LiBa2CuAs2 (P-6m2) by r2SCAN (remark: doubtful: two programs disagree under PBEsol) → isotropic average of the lattice thermal conductivity tensor at 300 K 1.835 W/m·K, lattice thermal conductivity perpendicular to the c axis at 300 K 1.767 W/m·K, κL along the c axis at 300 K 1.970 W/m·K, average κL at 300 K (isotopically pure) 1.858 W/m·K
AlN (Fm-3m) by PBEsol → isotropic average of the lattice thermal conductivity tensor at 300 K 75.75 W/m·K, average κL at 300 K (isotopically pure) 75.82 W/m·K [measured: AlN (P63mc): thermal conductivity 170 W/(m K) (manufacturer's data)]
Ga2AsBi (R3m) by PET-OMat-S (machine-learned potential) (remark: metallic, and in good metals electrons carry most of the heat; the lattice part leaves out scattering by electrons, so may be too high) → isotropic average of the lattice thermal conductivity tensor at 300 K 5.782 W/m·K, lattice thermal conductivity perpendicular to the c axis at 300 K 6.079 W/m·K, κL along the c axis at 300 K 5.188 W/m·K, average κL at 300 K (isotopically pure) 5.814 W/m·K
Cd2Zn2S3Te (R3m) by r2SCAN (remark: doubtful: two programs disagree under PBEsol) → isotropic average of the lattice thermal conductivity tensor at 300 K 2.436 W/m·K, lattice thermal conductivity perpendicular to the c axis at 300 K 2.951 W/m·K, κL along the c axis at 300 K 1.407 W/m·K, average κL at 300 K (isotopically pure) 2.484 W/m·K
AlB2N3 (Cmc21), +3% biaxial strain in the (001) plane by PET-OMat-S (machine-learned potential) → isotropic average of the lattice thermal conductivity tensor at 300 K 53.76 W/m·K, average κL at 300 K (isotopically pure) 55.47 W/m·K
zinc blende ZnS by PBEsol → isotropic average of the lattice thermal conductivity tensor at 300 K 41.39 W/m·K, average κL at 300 K (isotopically pure) 48.17 W/m·K [measured: thermal conductivity 0.27 W/(cm K) (cubic, 300 K)]
rutile SnO2 by PET-OMat-S (machine-learned potential) → isotropic average of the lattice thermal conductivity tensor at 300 K 35.30 W/m·K, lattice thermal conductivity perpendicular to the c axis at 300 K 29.14 W/m·K, κL along the c axis at 300 K 47.64 W/m·K, average κL at 300 K (isotopically pure) 37.20 W/m·K [measured: thermal conductivity 0.295 W/(cm K) (ceramic, 314.6 K, 98 wt% SnO2, bulk density 6.62 g/cm3), thermal conductivity 55 W/(m K) (rutile, in the basal plane), thermal conductivity 51.4 W/(m K) (tetragonal, single crystal, along c, 298 K, laser flash)]
Hf2Se3S (P-3m1) by rVV10 → isotropic average of the lattice thermal conductivity tensor at 300 K 5.497 W/m·K, lattice thermal conductivity perpendicular to the c axis at 300 K 7.210 W/m·K, κL along the c axis at 300 K 2.072 W/m·K, average κL at 300 K (isotopically pure) 5.527 W/m·K
Mg2SeS (P4/mmm), 3 + 3 superlattice by PBEsol → isotropic average of the lattice thermal conductivity tensor at 300 K 6.673 W/m·K, lattice thermal conductivity perpendicular to the c axis at 300 K 7.575 W/m·K, κL along the c axis at 300 K 4.870 W/m·K, average κL at 300 K (isotopically pure) 6.825 W/m·K
SnGe5N8 (F-43m), +1.6% biaxial strain in the (001) plane by PET-MAD-S 1.6 (machine-learned potential) → isotropic average of the lattice thermal conductivity tensor at 300 K 24.34 W/m·K, lattice thermal conductivity perpendicular to the c axis at 300 K 23.53 W/m·K, κL along the c axis at 300 K 25.97 W/m·K, average κL at 300 K (isotopically pure) 25.30 W/m·K
Mg5ZnO6 (P-3m1), at 10 GPa by r2SCAN → isotropic average of the lattice thermal conductivity tensor at 300 K 25.30 W/m·K, lattice thermal conductivity perpendicular to the c axis at 300 K 30.47 W/m·K, κL along the c axis at 300 K 14.96 W/m·K, average κL at 300 K (isotopically pure) 27.67 W/m·K
Mg6GeO8 (Fm-3m), -1.5% biaxial strain in the (001) plane by PET-OMAD-S (machine-learned potential) → isotropic average of the lattice thermal conductivity tensor at 300 K 16.29 W/m·K, lattice thermal conductivity perpendicular to the c axis at 300 K 16.87 W/m·K, κL along the c axis at 300 K 15.14 W/m·K, average κL at 300 K (isotopically pure) 16.81 W/m·K
B4Sb3As (P-43m) by PBEsol → isotropic average of the lattice thermal conductivity tensor at 300 K 189.1 W/m·K, average κL at 300 K (isotopically pure) 262.2 W/m·K
GaAl2N3 (I-4m2) by PET-OMat-S+D3(BJ) (machine-learned potential) → isotropic average of the lattice thermal conductivity tensor at 300 K 119.9 W/m·K, lattice thermal conductivity perpendicular to the c axis at 300 K 141.4 W/m·K, average κL at 300 K (isotopically pure) 126.1 W/m·K
Na2CdTe2 (P3m1) by r2SCAN → isotropic average of the lattice thermal conductivity tensor at 300 K 1.047 W/m·K, lattice thermal conductivity perpendicular to the c axis at 300 K 1.239 W/m·K, κL along the c axis at 300 K 0.664 W/m·K, average κL at 300 K (isotopically pure) 1.053 W/m·K
CaMg2Sb2 (P-3m1) by PBEsol → isotropic average of the lattice thermal conductivity tensor at 300 K 5.209 W/m·K, lattice thermal conductivity perpendicular to the c axis at 300 K 5.165 W/m·K, κL along the c axis at 300 K 5.297 W/m·K, average κL at 300 K (isotopically pure) 5.267 W/m·K [measured: thermal conductivity 4.55 W/(m K) (polycrystal, 295 K, laser flash)]